{"formula": "rock-salt CsF", "xc": "MACE-MPA-0 (machine-learned potential)", "V/N [A^3/atom]": 28.3, "measured": "volume 27.11 Å³/atom (diffraction)"}
{"formula": "Ag1 Br3 K2", "sg": "P-3m1", "xc": "DFT (LDA)", "bulk modulus B0 [GPa]": 30}
{"formula": "Mg3 P2", "sg": "P-3m1", "xc": "DFT-PBEsol", "static εr": 21.3}
{"formula": "HfTiMoN3", "sg": "P3m1", "xc": "PET-OMAD-S (machine-learned potential)", "bulk modulus B0 [GPa]": 253}
{"formula": "ScInO3", "sg": "C2/m", "xc": "MACE-MPA-0 (machine-learned potential)", "remark": "without LO-TO splitting", "highest optical phonon frequency at Γ [cm^-1]": 617}
{"formula": "Ge1 O4 Ti1", "sg": "Cmmm", "case": "P = 5 GPa", "xc": "MACE-MPA-0 (machine-learned potential)", "V/N [A^3/atom]": 10.0}
{"formula": "grattarolaite (Fe3PO7)", "sg": "R3m", "xc": "DFT-PBEsol", "remark": "not the ground state", "maximum local spin moment [Bohr magnetons]": 3.691, "measured": "ordered moment 4.14 μB (rhombohedral, for Fe, neutron powder diffraction)"}
{"formula": "K2 Se1", "sg": "Fm-3m", "case": "constrained to the K2Te lattice", "xc": "DFT-r2SCAN", "calculated smallest direct gap [eV]": 2.161}